When monoclinic Cr3Te4 (ferromagnetic (010) planes stacked antiferromagnetically) is calculated with HSE06, the maximum atom-resolved spin moment is 3.441 μ_B. In the lab, Cr3Te4 (monoclinic, C2/m) shows an ordered moment of 2.68 μB (single crystal, for Cr, 3 K, field-dependent magnetization M(H)). We ran r²SCAN on fcc Pd (at p = 4.5 GPa) and found that its lattice constant a is 3.882 Å, its crystallographic density Dx is 12.08 g/cm3, its mean nearest-neighbor separation is 2.745 Å, its minimum first-shell distance around Pd is 2.745 Å, its distance from Pd to its farthest first-shell neighbor is 2.745 Å and its relative volume variation is -2.242 %. As measured, Pd (cubic, Fm-3m) at ambient pressure has a density of 12.02 g/cm³ (293 K). As measured, Pd (fcc, Fm-3m) at ambient pressure has a = 3.883 Å (293 K). When HfSi3O8 (Fmm2) is calculated with r²SCAN, the calculated direct band gap is 5.465 eV. We ran HSE06 on cubic Cu3Si4O12 (Im-3) and found that its net magnetization is 0.05 μB per atom. When monoclinic InGa3O6 (Cm) (under biaxial strain of -2% in the (010) plane) is calculated with GFN1-xTB (tight binding), the strain energy is 6.967 meV atom⁻¹ and the average in-plane normal stress (+ tensile, − compressive) is -4.825 GPa. We ran PBE on monoclinic In5P3Sb2 (Cm) (remark: doubtful: it includes the strain energy of another functional's geometry) and found that its formation energy per atom is -0.15 eV per atom. We ran PBEsol on monoclinic PtPdAu2 (P2/m) (uniaxial [100] strain of -1.5%) and found that its lattice constant a is 4.803 Å, its lattice parameter b is 2.837 Å, its unit cell dimension c is 13.86 Å, its crystallographic density Dx is 18.34 g/cm3, its mean nearest-neighbor separation is 2.787 Å and its minimum first-shell distance around Pd is 2.787 Å. When monoclinic InGa5Al2As8 (Cm) is calculated with PBEsol, the directional harmonic mean hole mass ⟨1/mh*⟩⁻¹ is 0.096 m_0. We ran MACE-MPA-0 (machine-learned potential) on hexagonal Co4InGa (P-6m2) and found that its stiffness matrix element C44 is 20.15 GPa. We ran PBEsol on rhombohedral KYS2 (R-3m) (uniaxial [11-20] strain of +1%) and found that its average volume per atom is 25.2 Å³ per atom. In the lab, unstrained KYS2 (R-3m) shows a volume of 25.54 Å³/atom (293 K, diffraction). When hexagonal Li6PBi (P-6m2) (under biaxial strain of +0.75% in the (0001) plane) is calculated with PBE (remark: without LO-TO splitting), the maximum zone-center phonon frequency (no LO-TO splitting) is 469 cm^-1. When rutile SnO2 (P42/mnm) (-0.75% biaxial strain in the (110) plane) is calculated with r²SCAN, the CBM effective mass is 0.22 m_0. In the lab, unstrained SnO2 (P42/mnm) shows an electron mass of 0.3 m_e (density-of-states). We ran PBEsol on cubic TiPtSi (F-43m) and found that its average volume per atom is 16.6 Å³ per atom. When tetragonal CoNi6Cu (P4/mmm) is calculated with MACE-MPA-0 (machine-learned potential), the stiffness matrix element C44 is 129.8 GPa, the Hill-averaged Poisson ratio is 0.294, the longitudinal sound speed in the polycrystalline material is 6.022 km/s, the S-wave velocity of the polycrystalline material is 3.252 km/s and the θD^el is 485.0 K. When cubic double perovskite Sr2MnWO6 is calculated with PBEsol (remark: doubtful), the average volume per atom is 12.3 Å³ per atom. Experimentally, Sr2MnWO6 (P21/c) has a volume of 12.92 Å³/atom (diffraction). We ran PBEsol+D3(BJ) on a sheet of In2Ga2SeSTe2 and found that its calculated direct band gap is 1.516 eV. We ran LDA on orthorhombic TiNiSi (Pnma) (under biaxial strain of +2% in the (001) plane) and found that its average volume per atom is 12.7 Å³ per atom. Experimentally, unstrained TiNiSi (Pnma) has a volume of 13.19 Å³/atom (diffraction). When rhombohedral Ru4Ge3Si (R3) is calculated with GW (G₀W₀@PBE) (remark: doubtful), the calculated direct band gap is 0.386 eV. We ran PBEsol on rhombohedral SnGe (R-3m) and found that its electronic density of states near the Fermi level (within about 0.2 eV) is 0.203 states/eV per atom. When Sr2BiNbO6 (Pmm2) (at 8 GPa) is calculated with PBEsol, the directional harmonic mean hole mass ⟨1/mh*⟩⁻¹ is 0.432 m_0. We ran PBE on hcp Ta (P6_3/mmc) and found that its electronic density of states near the Fermi level (within about 0.2 eV) is 1.289 states/eV per atom and its mean Fermi velocity ⟨vF⟩ is 4.809 10⁵ m/s. We ran GFN1-xTB (tight binding) on In3Ga2P5 (R3m) and found that its bulk modulus K is 70 GPa. When monoclinic FeCoSi2 (P2_1) is calculated with PBEsol, the net magnetization is 0.25 μB per atom. We ran GFN1-xTB (tight binding) on monoclinic Cu4ClI3 (Cm) (at p = 1 GPa) and found that its directional harmonic mean hole mass ⟨1/mh*⟩⁻¹ is 1.101 m_0. We ran PBE on rhombohedral SnGeTe2 (R-3m) and found that its calculated bandgap is 0.34 eV. We ran PBE on orthorhombic TlInAsBr (Fmmm) (under biaxial strain of +3% in the (001) plane) and found that its strain energy is 7.321 meV atom⁻¹ and its average in-plane normal stress (+ tensile, − compressive) is 1.226 GPa. When rhombohedral Li16Ta2N8O (R-3) is calculated with PBE, the formation energy per atom is -0.95 eV per atom. We ran PBE on orthorhombic MgCo3Ni3Sn6 (Cmm2) (under biaxial strain of -0.8% in the (001) plane) and found that its electronic density of states near the Fermi level (within about 0.4 eV) is 0.577 states/eV per atom, its spin polarization near the Fermi level is -6.71 % and its maximum atom-resolved spin moment is 0.622 μ_B. When TiSiO4 (Pmma) is calculated with PBE+U, the E − E(F-43m ordering) is 20.04 meV atom⁻¹. When AuN2 (Fmmm) (on the lattice of AuO2) is calculated with LDA (remark: doubtful: it relaxed to a cell whose proportions differ from the given one's by over 8%), the calculated bandgap is 0.00 eV. We ran HSE03 on Sc3InAlN5 (Cm) and found that its calculated direct band gap is 2.329 eV. When orthorhombic AlB2P2As (Imm2) (ε = -3% along [010], all other strain components zero) is calculated with PBEsol, the mean nearest-neighbor separation is 2.060 Å, the minimum first-shell distance around P is 1.998 Å and the distance from P to its farthest first-shell neighbor is 2.014 Å.